Computed values

Al2In3BN6 (P31m), +0.5% [0001] uniaxial strain; GGA-PBE (remark: doubtful); static relative permittivity: 13.9
Bi2Ba2O5 (P2_1/c); GGA-PBE; lattice parameter a: 7.603 Å; b-axis length: 7.558 Å; unit cell dimension c: 6.366 Å; ρ: 7.139 g/cm3; avg. NN distance rNN: 2.240 Å; ∠(a, c) of the conventional cell: 100.7 degrees; vs lab value: a = 7.341, b = 7.579, c = 6.072 Å (synchrotron X-ray and neutron powder diffraction, on the paper's own axes)
SnLi2Pb (Fm-3m); GGA-PBE (remark: without LO-TO splitting); highest phonon wavenumber at q = 0 (without LO–TO splitting): 256 cm^-1
RuNi2Cu2 (I4/mmm); vdW-DF-C09; calculated band-gap energy: 0.00 eV
Al2GaAs3 (Imm2), under biaxial strain of +3% in the (001) plane; rev-vdW-DF2; average electron effective mass: 0.07 m_e
GaN5O14 (I-4), at a pressure of 4.5 GPa; rev-vdW-DF2 (remark: doubtful); harmonic average of the effective mass of holes over crystal directions: 5.285 m_e
SnHfS4 (P-4m2); GGA-PBE (remark: doubtful: it includes the strain energy of another functional's geometry); formation energy per atom: -0.74 eV atom⁻¹
ordered NbSe0.5S0.5 (P-6m2); GGA-PBE; volume per atom: 16.9 Å³ per atom
MoCr3O12 (I4mm), at a pressure of 6 GPa; GGA-PBEsol (remark: doubtful); calculated band-gap energy: 0.00 eV
YTiCoNi (Pmc21); PW91; near-Fermi-level density of states (DOS, window half-width ≈ 0.2 eV): 0.933 states/eV per atom
Zn7S6Se (Imm2); LAK (remark: doubtful: it includes the strain energy of another functional's geometry); formation energy per atom: -1.08 eV atom⁻¹
In2PSb (P3m1), +1.5% uniaxial strain along [0001]; SevenNet-l3i5 (machine-learned potential); lowest zone-centre optic mode frequency (negative when imaginary): 48.16 cm^-1
NiVSi (F-43m); GGA-PBEsol; volume per atom: 13.3 Å³ per atom
ordered K0.5Li0.5Te (P6_3/mmc), at a pressure of 1 GPa; GGA-PBE; change in cell volume: -5.540 %
AgMo (Cmmm), under biaxial strain of +0.8% in the (001) plane; GGA-PBEsol; volume per atom: 15.9 Å³ per atom
CoMnNb (Amm2); GGA-PBE; lattice parameter a: 7.936 Å; b-axis length: 4.776 Å; unit cell dimension c: 8.233 Å
AlCd2AgTe4 (P1); MACE-MPA-0 (machine-learned potential); incompressibility: 34 GPa
ordered Mg0.5Zn0.5GeO3 (R3), with the lattice vectors of MgZnSn2O6; HSE; calculated lowest direct bandgap: 3.462 eV
B3 titanium(III) nitride; revPBE; near-Fermi-level density of states (DOS, window half-width ≈ 0.2 eV): 0.448 states/eV per atom; mean Fermi speed: 4.919 10⁵ m/s; Hill shear modulus: 78.66 GPa; Hill-averaged Young's modulus: 207.4 GPa; energy difference ΔE vs. the rock salt (B1) structure: 290.6 meV/atom; vs lab value: TiN (Fm-3m): Young's modulus = 340 GPa; TiN (cubic, Fm-3m): shear modulus = 192 GPa
BeGeCTe (I2_12_12_1); GGA-PBE (remark: doubtful); near-Fermi-level density of states (DOS, window half-width ≈ 0.2 eV): 0.121 states/eV per atom
BiLiCl4, atomically thin sheet; GGA-PBEsol; lattice parameter a: 3.906 Å; b-axis length: 6.643 Å; avg. NN distance rNN: 2.632 Å; out-of-plane distance between the outermost atoms: 3.093 Å
ordered Sc0.8In0.2N (C2/m), under biaxial strain of +0.8% in the (001) plane; GGA-PBE; longest N–neighbour distance in the first coordination sphere: 2.358 Å; strain perpendicular to the (001) plane: -0.488 %
cubic barium titanium oxide (Pm-3m), +0.5% [110] uniaxial strain; GLLB-SC (remark: doubtful); harmonic average of the effective mass of holes over crystal directions: 1.567 m_e
MnLi2N2 (P-3m1), +1.5% [1-100] uniaxial strain; HSE; magnetization M: 0.60 μ_B/atom
CuY3S3TeSe (P-6), on the lattice of NaY3S3TeSe; GGA-PBEsol; avg. NN distance rNN: 2.508 Å; average of the 3 shortest interatomic distances from the Cu site: 2.229 Å
InScO3 (P63/mmc), on the lattice of InAlO3; r2SCAN+rVV10 (remark: doubtful); harmonic average of the effective mass of holes over crystal directions: 1.161 m_e
AlMn2Nb (Fm-3m), under biaxial strain of -0.5% in the (001) plane; GGA-PBE; volume per atom: 13.4 Å³ per atom
InHfZr3AlN2 (P3m1); SevenNet-0 (machine-learned potential) (remark: without LO-TO splitting); highest phonon wavenumber at q = 0 (without LO–TO splitting): 420 cm^-1
rock-salt yttrium monoantimonide, at a pressure of 6 GPa; GGA-PBEsol; lattice parameter a: 5.959 Å; ρ: 6.611 g/cm3; avg. NN distance rNN: 2.980 Å; min. Y–1NN distance: 2.980 Å; longest Y–neighbour distance in the first coordination sphere: 2.980 Å; change in cell volume: -7.584 %; vs lab value: YSb (Fm-3m) at ambient pressure: a = 6.165 Å (diffraction), density = 5.97 g/cm³ (298 K)
TaBiCs4F12 (P-3m1), -1% [1-100] uniaxial strain; GGA-PBE; average strain perpendicular to the loading direction: 0.326 %
Zr2PbSrO6 (P4/mmm); optB88-vdW (remark: doubtful); harmonic average of the effective mass of holes over crystal directions: 1.590 m_e
CuPt-type In0.5Ga0.5As; GGA-PBE; volume per atom: 26.7 Å³ per atom